{"formula": "Ta7Mo", "sg": "Im-3m", "xc": "mBEEF", "density of states N(E) averaged over approximately E_F ± 0.4 eV [states/eV per atom]": 1.230}
{"formula": "YNi2In", "sg": "R-3m, No. 166", "xc": "MACE-MPA-0 (machine-learned potential)", "elastic constant C44 [GPa]": 36.28, "polycrystalline Poisson's ratio ν (Hill average)": 0.286, "longitudinal sound velocity v_l (polycrystalline) [km s⁻¹]": 3.762, "polycrystalline shear wave velocity [km s⁻¹]": 2.059, "Debye temperature (elastic) [K]": 260.3}
{"formula": "UNi4Al", "sg": "F-43m", "case": "In substituting for Al, 1 in 4", "xc": "MS1", "remark": "doubtful: the run may have ended in a false, metastable or unconverged electronic or spin state", "substitutional energy [eV]": 0.83}
{"formula": "BaGaGe", "sg": "P-6m2", "xc": "r²SCAN+D3(BJ)", "density of states N(E) averaged over approximately E_F ± 0.4 eV [states/eV per atom]": 0.438}
{"formula": "Hf2NbMo3", "sg": "R-3m, No. 166", "xc": "r2SCAN meta-GGA", "density of states N(E) averaged over approximately E_F ± 0.4 eV [states/eV per atom]": 0.674}
{"formula": "RhPtGe", "sg": "F-43m, No. 216", "case": "(110) facet, 6.1 Å thick", "xc": "r2SCAN meta-GGA", "calculated E_gap [eV]": 0.00}
{"formula": "germanium(II) iodide", "sg": "P-3m1, No. 164", "case": "2D form, 1 monolayer", "xc": "r²SCAN+rVV10", "IP [eV]": 6.02}
{"formula": "Li2ReO3", "sg": "R-3c, No. 167", "case": "Nb-on-Re substitution (Nb_Re), 1-in-8 replacement", "xc": "r²SCAN+rVV10", "substitutional energy [eV]": -4.37}
{"formula": "strontium diiodide", "sg": "R-3m, No. 166", "case": "2D form, 3-layer", "xc": "DFT-LDA", "IP [eV]": 6.69}
{"formula": "Cu5In", "sg": "P-62m", "case": "Cd substituting for In, 1 in 6", "xc": "PET-OMAD-S (machine-learned potential)", "substitutional energy [eV]": 0.22}
{"formula": "LiCu2AgCl4", "sg": "I-4, No. 82", "xc": "GGA-PBEsol", "electron effective mass m* [m₀]": 0.31}
{"formula": "Ru2Al3", "sg": "I4/mmm, No. 139", "case": "Li-on-Ru substitution (Li_Ru), 10% Li doping", "xc": "HSE06 hybrid DFT", "density of states N(E) averaged over approximately E_F ± 0.4 eV [states/eV per atom]": 0.212}
{"formula": "cobalt(II) tellurite", "sg": "Pnma, No. 62", "case": "(001) facet, 5.3 Å thick", "xc": "GGA-PBEsol", "remark": "not the ground state; doubtful", "surface energy γ [J/m^2]": 0.21}
{"formula": "Ba2MgB2S6", "sg": "C2/m, No. 12", "xc": "DFT-LDA", "calculated E_gap [eV]": 1.65}
{"formula": "ilmenite-type zinc tin trioxide", "case": "Zr-on-Zn substitution (Zr_Zn), 1-in-8 replacement", "xc": "HSE06 hybrid DFT", "calculated widest gap in the density of states around E_F [eV]": 2.187, "calculated E_LUMO − E_HOMO [eV]": 1.549, "lab value": "undoped ZnSnO3 (R-3): band gap = 3.7 eV (powder, optical absorption)"}
{"formula": "Au2Ag", "sg": "I4/mmm, No. 139", "xc": "r²SCAN+SOC", "volume per atom [Å³ per atom]": 17.3}